Simulation summary

At the LDA level, Sr₃SnSe₄ (space group No. 65) shows a mh* (harmonic average over directions) of 0.694 m0.
At the GGA-PBEsol level, AgLi₂PS₄ (space group No. 121) (strained +4.5% in shear between [100] and [001]) (remark: without LO-TO splitting) shows an ω_max(Γ) of 524 cm^-1.
Experiment gives Ru2Ge3 (P-4c2) a volume of 14.76 Å³/atom (diffraction). According to r²SCAN, Ru₂Ge₃ (space group No. 116) has a volume of 15.3 Å³ per atom.
At the HISS level, C₂Si₃ (space group No. 44) shows a calculated band gap Eg of 0.00 eV.
According to HSE, InGaAlN3 (space group P3m1) (+2% uniaxial strain along [0001]) has a calculated minimum vertical band gap of 1.772 eV.
At the WC level, ordered ZnS₀.₂₅Se₀.₇₅ (space group No. 8) (remark: doubtful: it includes the strain energy of another functional's geometry) shows a heat of formation of -0.70 eV atom⁻¹.
According to GGA-PBEsol, Ba₃SnTi₂O₉ (space group No. 164) has a total (electronic + ionic) dielectric constant of 159.8.
According to AM05, ScAuO2 (space group P63/mmc) (-0.5% biaxial strain in the (0001) plane) has a mh* (harmonic average over directions) of 0.611 m0.
According to LDA, Ca2Bi2O7 (space group C2/m) has an effective mass of electrons of 0.37 m0.
According to LDA, Na₂KAt₃ (space group No. 164) has a volume of 36.9 Å³ per atom.
According to HISS, ZnAl₃ (space group No. 187) (remark: without LO-TO splitting) has an ω_max(Γ) of 288 cm^-1.
According to LDA, In2GaAs2Sb (space group P3m1) (-1.6% uniaxial strain along [0001]) has a calculated band gap Eg of 0.00 eV.